DFT results

formula; space group; system; theory; remark; result; lab value
lenaite (AgFeS₂); -; neutral missing S atom, 40-atom cell; r2SCAN+rVV10; -; "net spin magnetisation per cell 0.000 Bohr magnetons; maximum local spin moment 3.508 Bohr magnetons"; -
C1 Nb2; P3̄m1; Mg incorporated on the Nb sublattice, 1 in 18; DFT-PBEsol; -; substitution energy E_sub 1.90 eV; -
Mo1 Nb11; Cmmm; (010) slab, 13.8 Å film; DFT-PBEsol; -; work function Φ 4.61 eV; -
Ag3 Sn1; Pm3̄m; Li incorporated on the Ag sublattice, 1 in 24; DFT-HSE06; -; substitution energy E_sub -0.74 eV; -
Cu8 In1 Mg3; Cm; -; DFT-r2SCAN; -; density of states within about 0.4 eV of the Fermi energy 0.382 states/eV per atom; -
Ag3 Al4 Ba2 Zn1; P4̄m2; neutral missing Ba atom, 40-atom cell, from the pure elements; rev-vdW-DF2; doubtful: it includes the strain energy of another functional's geometry; formation enthalpy 2.99 eV; -
ordered Ca₃Ga₀.₅Al₀.₅; I4/mmm; (100) slab, 13.1 Å film; vdW-DF3-opt1; doubtful: it includes the strain energy of another functional's geometry; E_surf 0.66 J m-2; -
ZrW2Cr3N6; P312; -; DFT (LDA); doubtful: it includes the strain energy of another functional's geometry; E_f -1.14 eV per atom; -
Ge2 Ni1 Pd2 V1; P4̄m2; (001) slab, 6.6 Å film; DFT-HSE06; -; magnetization M 0.46 μ_B/atom; -
Y2RhGa6; P-3; neutral Y vacancy, 27-atom cell, from the pure elements; DFT-r2SCAN; -; formation enthalpy 2.95 eV; -
Al3 Hf2 Ti2; Cmmm; -; vdW-DF-cx; -; density of states within about 0.4 eV of the Fermi energy 0.611 states/eV per atom; -
Al6 Co2 Ni3 Ru1; P2/m; In incorporated on the Al sublattice (site 2 of 3), 8.33% In; DFT-PBEsol; doubtful; net spin magnetisation per cell 1.433 Bohr magnetons; -
SiBiTe3; R-3; sheet, 1 layer; HSE06+D3; -; "calculated minimum direct band gap 2.315 eV; reciprocal of the direction-averaged inverse hole effective mass 0.766 m_e"; bulk SiBiTe3 (R-3): band gap = 0.25 eV (infrared absorption edge)
hexagonal close-packed Ba; -; -; DFT-PBEsol; -; "density of states within about 0.2 eV of the Fermi energy 1.542 states/eV per atom; mean Fermi velocity ⟨v_F⟩ 2.714 10⁵ m/s"; -
Mg1 Ni2 Sb2 Ti1; I4̄2d; -; BEEF-vdW; -; "calculated largest spacing between adjacent energy levels near the Fermi level 0.364 eV; calculated energy of the lowest unoccupied state relative to the highest occupied state 0.364 eV"; Mg1 Ni2 Sb2 Ti1 (alloy, F-43m): band gap = 0.22 eV (thermal activation of electrical conductivity)
S1 Sb4 Te2; R3̄m; -; vdW-DF2; -; calculated energy of the lowest unoccupied state relative to the highest occupied state 0.000 eV; -